Simulation summary

alpha-GeTe [R3m], at 2 GPa
functional: DFT-PBE
volume: 26.5 Å³/atom
observed: GeTe (Fm-3m) at ambient pressure: volume 27.27 Å³/atom (diffraction)